Relaxed structures from a DFT study of Fe on Pb's site in Pb2ZrTiO6 (R3m)

They can include metastable forms and reference structures, such as a clean host or a free molecule. Learned potentials proposed many of the starting structures, and made any amorphous part.

A periodic cell (1 Fe, 36 O, 11 Pb, 6 Ti and 6 Zr atoms, charge +1, net moment 3 μB), relaxed in HSE06 with forces of up to 0.13 eV/Å left:
60
Lattice="5.7339 -6.621 -4.7477 -2.867 8.2762 -4.7477 5.7339 6.621 4.7477" pbc="T T T"
O 4.328 2.337 -7.662
Ti 2.818 1.612 -6.225
O 4.302 0.823 -5.385
O 7.19 5.791 -5.351
O 2.95 3.315 -5.332
O 1.461 5.838 -5.318
O 4.376 5.767 -5.321
O 5.548 -1.68 -5.242
Pb 5.492 3.403 -4.855
Pb 5.697 -6.53 -4.771
Pb 2.961 -1.609 -4.845
Pb 3.039 8.126 -4.69
Zr 5.866 -0.044 -4.016
Zr 8.509 4.99 -3.88
Zr 2.768 4.869 -3.823
O 3.048 -3.155 -2.875
O 7.256 -0.904 -2.877
O 4.168 -0.606 -2.854
O 4.428 4.189 -2.917
O 2.984 6.664 -2.874
O 8.6 6.708 -2.857
O 1.552 9.011 -2.912
O 7.327 9.137 -2.887
O 5.472 1.663 -2.843
O 7.078 3.986 -2.843
O 1.267 4.118 -2.778
O 4.304 9.009 -2.821
Pb 8.778 1.788 -2.478
Pb 5.488 6.628 -2.463
Pb -0.165 6.764 -2.547
Pb 5.698 -3.356 -2.422
Fe 4.043 0.97 -1.921
Ti 2.816 -1.749 -1.526
Ti 8.581 -1.616 -1.504
Ti 0.078 3.289 -1.456
Ti 5.808 3.371 -1.529
Ti 2.845 8.352 -1.502
O 4.223 2.37 -0.751
O 2.943 0.09 -0.737
O 9.955 2.484 -0.593
O 1.448 7.446 -0.581
O 2.909 9.917 -0.568
O 8.617 -0.036 -0.513
O 7.098 2.505 -0.517
O 5.627 4.906 -0.539
O 4.276 7.426 -0.545
O 7.196 7.441 -0.53
O 4.381 12.424 -0.5
O 1.252 2.511 -0.363
Pb 3.015 5.067 -0.049
Pb 5.574 9.933 0.028
Zr 2.875 1.68 0.82
Zr 8.603 1.687 0.866
Zr 5.825 6.662 0.917
O 3.011 3.381 1.845
O 4.266 10.667 1.846
O 7.185 5.588 1.894
O 4.252 5.735 1.858
O 5.619 8.372 1.925
Pb 5.587 3.454 2.241

A periodic cell (1 Fe, 36 O, 11 Pb, 6 Ti and 6 Zr atoms, net moment 4 μB), relaxed in HSE06 with forces of up to 0.11 eV/Å left:
60
Lattice="5.7339 -6.621 -4.7477 -2.867 8.2762 -4.7477 5.7339 6.621 4.7477" pbc="T T T"
O 4.309 2.368 -7.643
Ti 2.822 1.621 -6.226
O 4.308 0.839 -5.376
O 5.595 -1.664 -5.292
O 2.944 3.317 -5.326
O 1.462 5.825 -5.321
O 4.352 5.797 -5.314
O 7.191 5.801 -5.344
Pb 2.986 -1.619 -4.788
Pb 5.549 3.321 -4.797
Pb 2.974 8.161 -4.727
Zr 5.856 -0.035 -3.973
Zr 8.509 4.993 -3.874
Zr 2.777 4.88 -3.841
O 3.012 -3.19 -2.866
O 7.263 -0.91 -2.875
O 4.187 -0.719 -2.911
O 5.576 1.718 -2.907
O 4.419 4.191 -2.909
O 2.974 6.678 -2.89
O 8.624 6.716 -2.861
O 1.55 9.013 -2.909
O 7.323 9.123 -2.883
O 7.081 4.023 -2.84
O 1.276 4.109 -2.807
O 4.283 9.015 -2.841
Pb 8.762 1.803 -2.461
Pb 5.487 6.593 -2.471
Pb -0.139 6.752 -2.512
Pb 5.688 -3.35 -2.42
Fe 3.853 1.081 -2.05
Ti 2.815 -1.721 -1.498
Ti 8.575 -1.623 -1.491
Ti 0.083 3.297 -1.466
Ti 5.792 3.349 -1.5
Ti 2.846 8.335 -1.503
O 4.255 2.474 -0.659
O 2.873 0.009 -0.645
O 9.976 2.489 -0.591
O 5.648 4.941 -0.559
O 1.446 7.44 -0.597
O 4.283 7.438 -0.558
O 2.895 9.908 -0.567
O 8.611 -0.026 -0.532
O 7.113 2.497 -0.524
O 7.207 7.451 -0.523
O 4.366 12.382 -0.517
O 1.283 2.509 -0.395
Pb 0.007 0.093 -0.015
Pb 3.012 4.996 -0.036
Pb 5.582 9.933 0.007
Zr 2.887 1.674 0.829
Zr 8.607 1.672 0.872
Zr 5.817 6.656 0.902
O 4.255 5.72 1.849
O 4.278 10.656 1.834
O 2.984 3.383 1.864
O 7.187 5.604 1.9
O 5.628 8.368 1.915
Pb 5.597 3.449 2.255

A periodic cell (1 Fe, 36 O, 11 Pb, 6 Ti and 6 Zr atoms, charge -1, net moment 3 μB), relaxed in HSE06 with forces of up to 0.13 eV/Å left:
60
Lattice="5.7339 -6.621 -4.7477 -2.867 8.2762 -4.7477 5.7339 6.621 4.7477" pbc="T T T"
O 4.28 2.355 -7.648
Pb 2.851 4.898 -7.166
Ti 2.834 1.619 -6.23
O 4.322 0.837 -5.388
O 7.196 5.817 -5.369
O 5.584 -1.684 -5.289
O 2.952 3.331 -5.344
O 1.454 5.808 -5.328
O 4.348 5.8 -5.293
Pb 5.736 -6.521 -4.759
Pb 2.949 -1.681 -4.796
Pb 5.608 3.318 -4.787
Pb 3.009 8.147 -4.694
Zr 5.845 -0.083 -3.981
Zr 8.537 5.008 -3.895
Zr 2.785 4.879 -3.847
O 3.005 -3.181 -2.9
O 4.167 -0.705 -2.888
O 5.59 1.694 -2.942
O 7.076 4.127 -2.901
O 4.401 4.163 -2.909
O 2.971 6.662 -2.875
O 8.601 6.736 -2.866
O 1.505 8.975 -2.899
O 7.325 9.139 -2.88
O 7.242 -0.902 -2.846
O 1.289 4.091 -2.809
O 4.239 9.059 -2.849
Pb -0.101 6.787 -2.505
Pb 8.746 1.754 -2.434
Pb 5.571 6.494 -2.432
Fe 3.94 1.116 -1.978
Ti 5.772 3.275 -1.563
Ti 2.849 -1.686 -1.508
Ti 8.571 -1.637 -1.503
Ti 0.08 3.277 -1.479
Ti 2.861 8.331 -1.485
O 2.877 -0.003 -0.631
O 4.147 2.498 -0.584
O 9.97 2.481 -0.599
O 1.437 7.436 -0.597
O 2.877 9.928 -0.583
O 4.351 12.392 -0.574
O 8.61 -0.015 -0.541
O 7.166 2.489 -0.523
O 5.594 5.072 -0.55
O 4.279 7.51 -0.54
O 7.207 7.481 -0.518
O 1.25 2.479 -0.391
Pb 3.091 4.936 -0.067
Pb 5.58 9.919 0.021
Zr 2.886 1.677 0.85
Zr 8.598 1.665 0.869
Zr 5.809 6.643 0.886
O 4.29 10.681 1.825
O 2.913 3.385 1.893
O 7.181 5.597 1.885
O 4.237 5.729 1.854
O 5.61 8.383 1.909
Pb 5.68 3.477 2.279

A periodic cell (1 Fe, 36 O, 11 Pb, 6 Ti and 6 Zr atoms, charge -2, net moment 2 μB), relaxed in HSE06:
60
Lattice="5.7339 -6.621 -4.7477 -2.867 8.2762 -4.7477 5.7339 6.621 4.7477" pbc="T T T"
O 4.251 2.464 -7.632
Ti 2.819 1.633 -6.233
O 4.348 0.882 -5.41
O 5.537 -1.639 -5.341
O 2.996 3.327 -5.323
O 1.466 5.812 -5.265
O 4.329 5.833 -5.299
O 7.161 5.817 -5.343
Pb 2.975 -1.768 -4.843
Pb 5.576 3.291 -4.775
Pb 3.099 8.1 -4.748
Zr 5.825 -0.057 -3.986
Zr 2.763 4.88 -3.874
Zr 8.519 5.014 -3.908
O 4.14 -0.687 -2.939
O 5.547 1.705 -2.93
O 7.1 4.099 -2.866
O 4.419 4.198 -2.919
O 2.993 6.658 -2.869
O 8.685 6.738 -2.861
O 1.533 8.995 -2.859
O 7.319 9.092 -2.859
O 7.168 -0.898 -2.835
O 1.3 4.096 -2.786
O 4.26 9.026 -2.849
Pb 5.971 -3.369 -2.471
Pb -0.157 6.664 -2.495
Pb 8.74 1.742 -2.447
Pb 5.522 6.448 -2.439
Fe 3.891 1.078 -1.936
Ti 2.933 -1.666 -1.564
Ti 8.645 -1.646 -1.528
Ti 0.075 3.271 -1.513
Ti 5.772 3.266 -1.542
Ti 2.849 8.309 -1.498
O 8.576 -0.007 -0.569
O 2.777 0.122 -0.564
O 9.919 2.546 -0.594
O 4.12 2.557 -0.577
O 1.452 7.415 -0.589
O 4.291 7.48 -0.552
O 4.281 12.277 -0.556
O 7.13 2.451 -0.516
O 5.581 5.055 -0.525
O 7.234 7.474 -0.489
O 2.908 9.872 -0.537
O 1.205 2.533 -0.357
Pb 3.1 4.924 -0.086
Pb 5.488 10.047 -0.077
Pb 0.179 0.107 -0.038
Zr 8.646 1.614 0.869
Zr 2.959 1.654 0.878
Zr 5.798 6.676 0.866
O 8.58 3.383 1.825
O 4.308 10.703 1.82
O 2.789 3.411 1.91
O 7.104 5.616 1.929
O 4.178 5.759 1.85
O 5.583 8.366 1.965
Pb 5.942 3.479 2.25

A periodic cell (1 Fe, 36 O, 11 Pb, 6 Ti and 6 Zr atoms, charge +4), relaxed in HSE06 with forces of up to 0.32 eV/Å left:
60
Lattice="5.7339 -6.621 -4.7477 -2.867 8.2762 -4.7477 5.7339 6.621 4.7477" pbc="T T T"
O 4.157 2.471 -7.462
Ti 2.914 1.651 -6.149
O 1.367 5.825 -5.252
O 4.29 5.805 -5.285
O 5.888 -1.694 -5.215
O 4.238 0.747 -5.242
O 2.769 3.323 -5.225
O 7.138 5.788 -5.243
Pb 2.968 -1.444 -4.867
Pb 6.025 3.212 -4.911
Pb 0.363 3.37 -4.819
Pb 8.35 8.222 -4.752
Pb 2.989 8.196 -4.731
Zr 5.69 0.081 -3.804
Zr 3.08 4.862 -3.714
O 7.312 -0.758 -2.853
O 3.079 1.775 -2.87
O 5.961 1.849 -2.887
O 8.515 6.735 -2.859
O 1.5 9.129 -2.949
O 4.301 -0.983 -2.831
O 7.239 4.212 -2.751
O 1.363 4.252 -2.837
O 2.843 6.726 -2.834
O 7.131 9.041 -2.809
O 4.218 9.075 -2.804
O 1.618 -0.442 -2.684
O 0.402 1.656 -2.666
O 4.481 4.102 -2.569
Pb 5.964 6.889 -2.575
Pb 8.485 1.452 -2.454
Pb 0.352 6.534 -2.496
Pb 5.779 -3.201 -2.349
Fe 2.008 1.178 -2.025
Ti 6.046 3.499 -1.67
Ti 2.939 -1.733 -1.533
Ti 8.652 -1.687 -1.454
Ti -0.086 3.408 -1.484
Ti 2.966 8.294 -1.47
O 2.791 0.225 -0.712
O 1.599 2.345 -0.716
O 7.159 7.422 -0.561
O 1.424 7.511 -0.582
O 4.303 12.509 -0.553
O 8.629 -0.041 -0.46
O 7.098 2.383 -0.525
O 10.123 2.524 -0.459
O 2.756 9.952 -0.535
O 4.262 7.497 -0.425
O 5.881 4.834 -0.293
Pb 2.729 5.034 -0.015
Zr 5.649 6.542 0.77
Zr 3.064 11.64 0.847
Zr 8.575 1.774 0.869
Zr 2.709 1.586 1.02
O 2.844 3.426 1.82
O 8.421 3.516 1.916
O 4.277 5.785 2.004
O 4.448 10.677 1.976
Pb 5.729 3.249 2.28

A periodic cell (1 Fe, 36 O, 11 Pb, 6 Ti and 6 Zr atoms, charge +4), relaxed in DD-RSH-CAM with forces of up to 0.16 eV/Å left:
60
Lattice="5.7339 -6.621 -4.7477 -2.867 8.2762 -4.7477 5.7339 6.621 4.7477" pbc="T T T"
O 4.131 2.465 -7.463
Ti 2.929 1.656 -6.138
O 1.358 5.831 -5.276
O 4.293 5.816 -5.282
O 7.153 5.803 -5.275
O 5.881 -1.69 -5.232
O 4.239 0.765 -5.228
O 2.773 3.329 -5.224
Pb 6.051 3.203 -4.894
Pb 2.985 -1.43 -4.847
Pb 0.39 3.387 -4.793
Pb 2.973 8.187 -4.697
Pb 8.332 8.221 -4.724
Zr 5.683 0.083 -3.797
Zr 3.109 4.855 -3.7
O 1.477 9.11 -2.953
O 7.298 -0.773 -2.856
O 5.975 1.837 -2.885
O 8.516 6.726 -2.852
O 4.284 -0.962 -2.835
O 3.036 1.754 -2.825
O 7.242 4.191 -2.809
O 1.385 4.251 -2.842
O 2.842 6.724 -2.833
O 7.115 9.033 -2.826
O 4.204 9.079 -2.829
O 1.598 -0.436 -2.68
O 0.397 1.647 -2.66
O 4.5 4.085 -2.583
Pb 5.985 6.902 -2.554
Pb 0.375 6.521 -2.476
Pb 8.485 1.451 -2.439
Pb 5.778 -3.189 -2.316
Fe 1.973 1.161 -2.001
Ti 6.066 3.511 -1.686
Ti 2.927 -1.728 -1.539
Ti 8.647 -1.685 -1.453
Ti -0.089 3.403 -1.478
Ti 2.977 8.288 -1.469
O 2.747 0.217 -0.708
O 1.57 2.321 -0.71
O 7.14 2.413 -0.558
O 7.167 7.445 -0.565
O 1.447 7.512 -0.581
O 2.766 9.956 -0.558
O 4.302 12.488 -0.568
O 8.633 -0.034 -0.496
O 10.121 2.532 -0.464
O 4.284 7.505 -0.453
O 5.917 4.873 -0.352
Pb 2.728 5.019 0.031
Zr 5.65 6.543 0.757
Zr 8.566 1.79 0.869
Zr 3.084 11.644 0.86
Zr 2.69 1.575 1.037
O 2.822 3.413 1.83
O 8.431 3.521 1.914
O 4.254 5.765 1.951
O 4.461 10.683 1.975
Pb 5.715 3.239 2.318

A periodic cell (1 Fe, 36 O, 11 Pb, 6 Ti and 6 Zr atoms, charge +4, net moment 2 μB), relaxed in DD-RSH-CAM with forces of up to 0.15 eV/Å left:
60
Lattice="5.7339 -6.621 -4.7477 -2.867 8.2762 -4.7477 5.7339 6.621 4.7477" pbc="T T T"
O 4.136 2.477 -7.448
Pb 2.905 5.032 -7.067
Ti 2.939 1.637 -6.136
O 1.398 5.847 -5.257
O 4.311 5.806 -5.269
O 7.187 5.84 -5.29
O 5.868 -1.664 -5.244
O 4.239 0.753 -5.239
O 2.754 3.337 -5.246
Pb 6.073 3.146 -4.915
Pb 2.979 -1.467 -4.784
Pb 0.343 3.343 -4.794
Pb 2.947 8.165 -4.701
Pb 8.29 8.221 -4.697
Zr 5.707 0.053 -3.798
Zr 3.075 4.843 -3.716
O 3.327 2.008 -2.976
O 5.961 1.818 -2.868
O 7.167 4.211 -2.859
O 1.366 4.254 -2.861
O 8.513 6.74 -2.861
O 7.112 9.024 -2.867
O 1.499 9.116 -2.92
O 4.289 -0.938 -2.823
O 7.306 -0.793 -2.846
O 1.611 -0.505 -2.771
O 2.838 6.709 -2.835
O 4.214 9.065 -2.835
O 0.322 1.713 -2.743
O 4.365 3.961 -2.493
Pb 0.356 6.503 -2.473
Pb 5.963 6.905 -2.538
Pb 8.519 1.424 -2.445
Fe 1.835 1.098 -1.89
Ti 6.062 3.489 -1.688
Ti 2.954 -1.724 -1.503
Ti 8.639 -1.689 -1.456
Ti -0.104 3.409 -1.469
Ti 2.971 8.294 -1.486
O 2.85 0.179 -0.64
O 1.582 2.421 -0.633
O 7.139 2.449 -0.559
O 1.439 7.54 -0.576
O 7.153 7.468 -0.581
O 2.765 9.966 -0.556
O 8.64 -0.022 -0.517
O 10.12 2.542 -0.47
O 4.281 7.514 -0.474
O 4.329 12.482 -0.548
O 5.877 4.885 -0.404
Pb 2.758 4.971 0.028
Zr 5.651 6.545 0.738
Zr 8.545 1.795 0.872
Zr 3.07 11.638 0.865
Zr 2.708 1.565 1.051
O 2.867 3.408 1.854
O 8.487 3.508 1.931
O 4.254 5.779 1.925
O 4.441 10.704 1.984
Pb 5.707 3.278 2.35

A periodic cell (1 Fe, 36 O, 11 Pb, 6 Ti and 6 Zr atoms, charge +2, net moment 4 μB), relaxed in DD-RSH-CAM:
60
Lattice="5.7339 -6.621 -4.7477 -2.867 8.2762 -4.7477 5.7339 6.621 4.7477" pbc="T T T"
O 4.19 2.431 -7.549
Ti 2.889 1.697 -6.198
O 5.72 -1.663 -5.304
O 4.246 0.838 -5.276
O 2.761 3.316 -5.337
O 1.388 5.723 -5.294
O 7.186 5.833 -5.312
O 4.357 5.832 -5.237
Pb 5.931 3.126 -4.854
Pb 2.897 -1.703 -4.665
Pb 8.448 8.187 -4.737
Zr 2.889 5.091 -4.054
Zr 8.653 4.952 -3.868
Zr 5.647 0.017 -3.812
O 7.328 -0.74 -2.896
O 5.824 1.791 -2.896
O 7 4.17 -2.859
O 8.487 6.706 -2.868
O 2.711 6.755 -2.915
O 7.225 9.086 -2.883
O 1.508 9.196 -2.903
O 4.26 -0.96 -2.791
O 1.575 3.951 -2.779
O 4.141 3.975 -2.751
O 4.201 9.047 -2.755
Pb 5.367 -3.391 -2.568
Pb 8.651 1.424 -2.468
Pb 0.001 6.65 -2.376
Pb 5.901 6.563 -2.385
Fe 2.863 3.143 -1.784
Ti 8.596 -1.734 -1.463
Ti -0.158 3.342 -1.512
Ti 5.888 3.333 -1.538
Ti 2.896 8.251 -1.515
Ti 2.789 -1.569 -1.423
O 1.558 2.525 -0.684
O 4.157 2.514 -0.693
O 8.694 0 -0.581
O 5.754 4.954 -0.574
O 1.343 7.527 -0.601
O 7.079 7.508 -0.578
O 7.096 2.484 -0.513
O 10.086 2.516 -0.51
O 4.158 7.399 -0.502
O 2.754 9.919 -0.523
O 4.276 12.386 -0.547
O 2.944 -0.135 -0.353
Pb 5.801 9.818 -0.085
Pb 5.459 0.028 -0.049
Pb 2.927 5.246 0.145
Zr 8.495 1.565 0.879
Zr 2.764 1.669 0.935
Zr 5.862 6.655 0.942
O 8.678 3.338 1.854
O 2.906 3.463 1.895
O 7.277 5.7 1.949
O 4.24 5.811 1.864
O 5.643 8.404 1.857
O 4.464 10.779 1.904
Pb 5.672 3.273 2.343

A periodic cell (1 Fe, 36 O, 11 Pb, 6 Ti and 6 Zr atoms, net moment 4 μB), relaxed in DD-RSH-CAM with forces of up to 0.15 eV/Å left:
60
Lattice="5.7339 -6.621 -4.7477 -2.867 8.2762 -4.7477 5.7339 6.621 4.7477" pbc="T T T"
O 4.305 2.371 -7.659
Pb 2.824 4.932 -7.142
Ti 2.816 1.623 -6.228
O 4.3 0.838 -5.379
O 5.616 -1.669 -5.302
O 2.937 3.319 -5.338
O 1.451 5.797 -5.331
O 4.347 5.801 -5.337
O 7.185 5.8 -5.347
Pb 2.99 -1.615 -4.765
Pb 5.542 3.311 -4.776
Pb 5.747 -6.523 -4.741
Pb 2.968 8.167 -4.698
Zr 5.874 -0.047 -3.972
Zr 8.502 4.995 -3.869
Zr 2.772 4.874 -3.836
O 7.286 -0.909 -2.887
O 4.197 -0.718 -2.919
O 5.567 1.716 -2.915
O 7.064 4.027 -2.855
O 4.401 4.167 -2.915
O 2.964 6.672 -2.906
O 8.619 6.723 -2.866
O 1.544 9.011 -2.902
O 4.272 9.016 -2.864
O 7.314 9.121 -2.883
O 1.272 4.097 -2.819
Pb -0.146 6.755 -2.485
Pb 8.764 1.802 -2.434
Pb 5.472 6.585 -2.446
Fe 3.847 1.08 -2.046
Ti 2.811 -1.718 -1.49
Ti 8.576 -1.62 -1.494
Ti 0.09 3.293 -1.468
Ti 5.792 3.348 -1.493
Ti 2.843 8.337 -1.503
O 2.887 -0.007 -0.632
O 4.279 2.469 -0.643
O 9.989 2.487 -0.59
O 5.654 4.942 -0.564
O 1.444 7.446 -0.605
O 4.284 7.442 -0.574
O 2.889 9.906 -0.572
O 8.613 -0.024 -0.544
O 7.133 2.507 -0.546
O 7.204 7.455 -0.53
O 4.35 12.395 -0.529
O 1.303 2.506 -0.421
Pb 3.028 4.985 -0.013
Pb 5.565 9.943 0.033
Zr 2.893 1.67 0.826
Zr 8.608 1.676 0.877
Zr 5.822 6.661 0.905
O 2.993 3.383 1.846
O 4.276 5.714 1.846
O 4.265 10.663 1.828
O 8.724 3.436 1.875
O 7.21 5.639 1.893
O 5.623 8.372 1.903
Pb 5.6 3.45 2.294

A periodic cell (1 Fe, 36 O, 11 Pb, 6 Ti and 6 Zr atoms, charge -1, net moment 3 μB), relaxed in DD-RSH-CAM with forces of up to 0.15 eV/Å left:
60
Lattice="5.7339 -6.621 -4.7477 -2.867 8.2762 -4.7477 5.7339 6.621 4.7477" pbc="T T T"
O 4.284 2.366 -7.651
Pb 2.85 4.905 -7.14
Ti 2.827 1.622 -6.234
O 4.309 0.835 -5.395
O 7.194 5.818 -5.375
O 5.604 -1.679 -5.298
O 2.947 3.325 -5.339
O 1.446 5.793 -5.336
O 4.347 5.808 -5.319
Pb 2.97 -1.683 -4.776
Pb 5.593 3.31 -4.754
Pb 5.762 -6.5 -4.736
Pb 3.001 8.155 -4.678
Zr 5.863 -0.077 -3.982
Zr 8.534 5.012 -3.889
Zr 2.772 4.879 -3.841
O 7.26 -0.895 -2.861
O 4.179 -0.724 -2.9
O 5.553 1.68 -2.94
O 7.082 4.121 -2.922
O 4.397 4.173 -2.919
O 2.96 6.67 -2.894
O 8.607 6.741 -2.87
O 1.514 8.981 -2.898
O 4.238 9.04 -2.868
O 7.328 9.137 -2.88
O 1.288 4.087 -2.808
Pb -0.12 6.803 -2.49
Pb 8.753 1.767 -2.405
Pb 5.547 6.486 -2.395
Fe 3.86 1.083 -2.021
Ti 2.848 -1.706 -1.512
Ti 8.576 -1.628 -1.505
Ti 0.087 3.282 -1.472
Ti 5.784 3.28 -1.547
Ti 2.854 8.335 -1.489
O 2.871 -0.028 -0.635
O 4.155 2.453 -0.6
O 9.987 2.486 -0.596
O 1.432 7.444 -0.603
O 4.268 7.507 -0.556
O 2.879 9.927 -0.598
O 4.347 12.379 -0.595
O 8.608 -0.019 -0.545
O 7.204 2.491 -0.528
O 5.585 5.081 -0.534
O 7.208 7.484 -0.522
O 1.263 2.481 -0.402
Pb 3.108 4.943 -0.042
Pb 5.561 9.912 0.039
Zr 2.899 1.689 0.849
Zr 8.599 1.66 0.872
Zr 5.817 6.647 0.892
O 4.287 10.68 1.82
O 2.935 3.4 1.874
O 8.728 3.433 1.85
O 7.196 5.62 1.887
O 4.244 5.741 1.86
O 5.613 8.388 1.905
Pb 5.672 3.473 2.298

A periodic cell (1 Fe, 36 O, 11 Pb, 6 Ti and 6 Zr atoms, charge -2, net moment 2 μB), relaxed in DD-RSH-CAM with forces of up to 0.17 eV/Å left:
60
Lattice="5.7339 -6.621 -4.7477 -2.867 8.2762 -4.7477 5.7339 6.621 4.7477" pbc="T T T"
O 4.257 2.465 -7.638
Ti 2.809 1.637 -6.233
O 4.327 0.869 -5.417
O 7.163 5.816 -5.361
O 5.547 -1.644 -5.333
O 2.986 3.32 -5.317
O 1.474 5.778 -5.273
O 4.333 5.83 -5.328
Pb 2.982 -1.755 -4.801
Pb 5.572 3.29 -4.743
Pb 3.085 8.099 -4.724
Zr 5.839 -0.06 -3.985
Zr 2.751 4.872 -3.866
Zr 8.513 5.035 -3.907
O 7.19 -0.894 -2.852
O 4.15 -0.683 -2.932
O 5.518 1.703 -2.936
O 7.089 4.102 -2.906
O 4.412 4.199 -2.917
O 2.993 6.659 -2.893
O 8.681 6.747 -2.863
O 1.54 8.992 -2.851
O 4.25 9.022 -2.871
O 7.322 9.091 -2.858
O 1.291 4.094 -2.787
Pb -0.172 6.668 -2.456
Pb 5.976 -3.372 -2.432
Pb 8.718 1.755 -2.408
Pb 5.502 6.462 -2.427
Fe 3.841 1.083 -1.97
Ti 2.93 -1.688 -1.557
Ti 8.648 -1.641 -1.531
Ti 0.077 3.268 -1.507
Ti 5.787 3.281 -1.535
Ti 2.846 8.309 -1.495
O 8.574 -0.015 -0.576
O 2.79 0.116 -0.56
O 4.135 2.524 -0.587
O 9.942 2.527 -0.599
O 1.447 7.426 -0.59
O 4.289 7.48 -0.569
O 2.916 9.868 -0.552
O 4.264 12.268 -0.56
O 7.18 2.458 -0.544
O 5.572 5.078 -0.527
O 7.228 7.48 -0.493
O 1.222 2.523 -0.388
Pb 3.11 4.901 -0.06
Pb 0.191 0.138 -0.023
Pb 5.468 10.029 -0.044
Zr 2.975 1.648 0.879
Zr 8.649 1.609 0.87
Zr 5.803 6.678 0.876
O 8.584 3.376 1.813
O 4.188 5.761 1.85
O 4.294 10.712 1.818
O 2.811 3.42 1.884
O 7.116 5.627 1.918
O 5.589 8.385 1.946
Pb 5.93 3.495 2.276

A periodic cell (36 O, 12 Pb, 6 Ti and 6 Zr atoms), relaxed in DD-RSH-CAM with forces of up to 0.10 eV/Å left:
60
Lattice="5.7339 -6.621 -4.7477 -2.867 8.2762 -4.7477 5.7339 6.621 4.7477" pbc="T T T"
O 4.196 2.413 -7.634
Ti 2.921 1.654 -6.246
O 2.812 3.308 -5.355
O 7.154 5.811 -5.352
O 5.762 -1.661 -5.334
O 4.28 0.847 -5.32
O 1.414 5.794 -5.347
O 4.319 5.813 -5.32
Pb 5.845 3.28 -4.75
Pb 2.887 -1.703 -4.729
Pb 0.111 3.302 -4.742
Zr 5.731 -0.001 -3.875
Zr 8.678 4.943 -3.879
Zr 2.929 4.978 -3.887
O 4.243 -0.903 -2.886
O 7.288 -0.828 -2.902
O 5.805 1.759 -2.893
O 4.369 4.046 -2.884
O 1.4 4.066 -2.923
O 7.071 4.162 -2.91
O 2.78 6.719 -2.879
O 8.512 6.712 -2.899
O 1.455 9.05 -2.92
O 4.171 9.058 -2.871
O 7.23 9.071 -2.919
Pb 5.536 -3.342 -2.435
Pb 8.621 1.521 -2.431
Pb 2.842 1.802 -2.422
Pb 5.97 6.519 -2.446
Pb 0.17 6.663 -2.423
Ti 8.572 -1.694 -1.504
Ti 2.847 -1.61 -1.493
Ti -0.026 3.321 -1.497
Ti 5.751 3.286 -1.496
Ti 2.94 8.266 -1.495
O 2.884 -0.019 -0.574
O 8.632 0.006 -0.608
O 1.453 2.497 -0.607
O 4.332 2.474 -0.591
O 7.168 2.49 -0.593
O 10.081 2.486 -0.585
O 5.76 4.96 -0.605
O 1.424 7.469 -0.601
O 7.178 7.452 -0.604
O 2.805 9.935 -0.586
O 4.295 12.419 -0.6
O 4.252 7.468 -0.54
Pb 5.627 0.022 0.007
Pb 11.402 -0.006 -0.004
Pb 2.887 4.998 0.006
Zr 8.546 1.618 0.868
Zr 2.809 1.675 0.876
Zr 5.771 6.619 0.86
O 8.656 3.381 1.835
O 4.243 5.769 1.841
O 5.779 8.366 1.849
O 2.892 3.431 1.858
O 7.271 5.707 1.855
O 4.421 10.704 1.87
Pb 5.68 3.326 2.35

A periodic cell (1 Fe, 36 O, 11 Pb, 6 Ti and 6 Zr atoms, charge +4, net moment 2 μB), relaxed in HSE06 with forces of up to 0.11 eV/Å left:
60
Lattice="5.7339 -6.621 -4.7477 -2.867 8.2762 -4.7477 5.7339 6.621 4.7477" pbc="T T T"
O 4.162 2.481 -7.463
Ti 2.92 1.643 -6.148
O 2.727 3.356 -5.28
O 4.312 5.782 -5.264
O 7.177 5.821 -5.271
O 5.843 -1.663 -5.24
O 4.22 0.783 -5.202
O 1.409 5.86 -5.238
Pb 6.061 3.155 -4.945
Pb 2.998 -1.461 -4.803
Pb 0.295 3.3 -4.823
Pb 2.959 8.139 -4.734
Pb 8.332 8.208 -4.741
Zr 5.707 0.065 -3.793
Zr 3.008 4.809 -3.735
O 5.982 1.84 -2.893
O 1.296 4.297 -2.862
O 8.52 6.738 -2.851
O 7.134 9.022 -2.851
O 1.522 9.129 -2.935
O 4.321 -0.983 -2.823
O 7.323 -0.779 -2.847
O 1.67 -0.451 -2.77
O 0.377 1.721 -2.751
O 7.143 4.242 -2.827
O 2.848 6.69 -2.833
O 4.232 9.06 -2.809
O 3.235 2.131 -2.683
Pb 5.961 6.864 -2.577
Pb 8.56 1.401 -2.475
O 4.311 3.94 -2.451
Pb 0.32 6.526 -2.502
Pb 5.767 -3.242 -2.36
Fe 1.911 1.15 -1.94
Ti 6.07 3.448 -1.665
Ti 2.959 -1.717 -1.501
Ti 8.631 -1.705 -1.45
Ti -0.105 3.413 -1.487
Ti 2.976 8.277 -1.491
O 2.858 0.208 -0.67
O 1.606 2.422 -0.674
O 1.418 7.532 -0.585
O 7.13 7.46 -0.598
O 2.761 9.963 -0.551
O 8.636 -0.036 -0.487
O 7.124 2.424 -0.535
O 10.134 2.51 -0.464
O 4.323 12.509 -0.54
O 5.84 4.855 -0.372
O 4.268 7.51 -0.435
Pb 2.773 4.993 -0.013
Zr 5.681 6.537 0.759
Zr 8.566 1.769 0.873
Zr 3.051 11.64 0.85
Zr 2.729 1.571 1.015
O 2.9 3.419 1.827
O 8.488 3.497 1.94
O 4.283 5.811 1.972
O 4.395 10.666 1.985
Pb 5.711 3.253 2.301
